WC predicts that CsKSnCl6 (F-43m) has a theoretical band gap Eg of 2.50 eV.
rSCAN predicts that Ag₄AsF (R-3m) has a theoretical band gap Eg of 0.00 eV.
PBE0@PBE predicts that KBBF (KBe₂BO₃F₂) (R32) (-1.5% (0001) biaxial strain) has a theoretical band gap Eg of 8.48 eV. As measured, unstrained KBe2BO3F2 (R32) has an optical gap of 8.43 eV (UV absorption edge).
HSE06 hybrid DFT predicts that LaAgOSe (P3m1) (in the unit cell of LaAgOTe) has a theoretical band gap Eg of 0.56 eV.
DFT (PBE) predicts that H2HgSiO4 (Pm) has a theoretical band gap Eg of 0.92 eV.
HSE06@PBE predicts that the cesium barium bromide Cs₄BaBr₆ (R-3c) (uniaxial [11-20] strain of +2.4%) has a theoretical band gap Eg of 5.34 eV.
HSE06@PBE gives ZrSi₂O₆ (C222) a theoretical band gap Eg of 6.73 eV.
WC predicts that a nanosheet of HfPtS₂Se₂ has a theoretical band gap Eg of 0.61 eV.
r2SCAN meta-GGA predicts that Cd2SSe (P-4m2) (+4.5% biaxial strain in the (001) plane, other dimensions held) has a theoretical band gap Eg of 1.02 eV.
DFT-LDA predicts that TiTaSiGe (Pmmm) has a theoretical band gap Eg of 0.00 eV.
DFT (PBE) predicts that ZrWN2 (P3m1) has a theoretical band gap Eg of 0.00 eV.
DFT-LDA gives GaSb₃As₄ (R3m) a theoretical band gap Eg of 0.00 eV.
DFT (PBEsol) gives bismuth oxybromide (Pnma) a theoretical band gap Eg of 2.64 eV. Measurements on BiOBr (P4/nmm) find a band gap of 2.83 eV (powder, diffuse reflectance).
DFT (PBE) predicts that Mg₂ZrSiO₆ (R3) has a theoretical band gap Eg of 4.65 eV.
DFT-LDA predicts that ordered PbZr₀.₅Hf₀.₅O₃ (Fm-3m) has a theoretical band gap Eg of 2.31 eV.
HSE06 hybrid DFT predicts that ordered Hf₀.₂₅Ti₀.₇₅O₂ (C222) has a theoretical band gap Eg of 3.76 eV.
PBEsol0 gives lead titanate (R3m) a theoretical band gap Eg of 3.99 eV.
PW91 gives the strontium cadmium iron oxide Sr₃CdFe₂O₆ (C2/m) a theoretical band gap Eg of 0.00 eV.
HSE06@PBE predicts that the lanthanum bismuth aluminum oxide LaBiAl₂O₆ (P4/nbm) has a theoretical band gap Eg of 4.31 eV.
B3PW91 predicts that B₃PAsSb (P3m1) has a theoretical band gap Eg of 1.60 eV.
HSEsol predicts that the cadmium zinc telluride CdZn₂Te₃ (I-4m2) (strained +1.5% in shear between [001] and [110]) has a theoretical band gap Eg of 1.87 eV.
HSEsol gives γ-gallium selenide (R3m) ((0001) plane strained biaxially by +3%, remaining dimensions unchanged) a theoretical band gap Eg of 0.91 eV. Experiment gives unstrained GaSe (R3m) a band gap of 2.0 eV.
DFT-LDA predicts that Ni2In-type MnCoSi (in the unit cell of MnCoGe) has a theoretical band gap Eg of 0.00 eV.
DFT (PBE) gives VNbCP (P-6m2) a theoretical band gap Eg of 0.00 eV.
DFT (PBE) gives CaSrHf2O6 (P4/mmm) (at 5 GPa) a theoretical band gap Eg of 3.81 eV.
HSEsol predicts that a nanosheet of titanium tin sulfide TiSnS₄ (in the unit cell of ZrSnS₄) has a theoretical band gap Eg of 0.90 eV.
r2SCAN meta-GGA gives ordered Ga₀.₂Al₀.₈P₀.₂As₀.₈ (R3m) (-2% (0001) biaxial strain) a theoretical band gap Eg of 1.44 eV.
DFT (PBE) predicts that ordered TiW₀.₅Mo₀.₅Si₂ (Pm) ((001) plane strained biaxially by +3%, remaining dimensions unchanged) has a theoretical band gap Eg of 0.00 eV.
PBE0 gives Cu₃TaSe₂S₂ (Cmm2) a theoretical band gap Eg of 3.42 eV.
PBE+D3(BJ) predicts that Na₄GeCS₆ (Cm) has a theoretical band gap Eg of 1.29 eV.
PBE0@PBE gives ordered Cd₀.₅Zn₀.₅Se (P3m1) (uniaxial [0001] strain of +1.5%) a theoretical band gap Eg of 2.25 eV. In the lab, unstrained Cd0.5Zn0.5Se (alloy, F-43m) shows a band gap of 2.1 eV (experimental value quoted from Adachi's 2009 compilation).
r2SCAN meta-GGA predicts that intermetallic TiTa₃Mo₄ (Cmm2) (+1% (010) biaxial strain) has a theoretical band gap Eg of 0.00 eV.